Benchmark for Hg2Co2O2(SO4)2·H2O (Pbcm)

### Volume
| source | value | notes |
|---|---|---|
| experiment | 11.78 Å³/atom | diffraction |
| r2SCAN+U | 11.83 Å³/atom | calculated |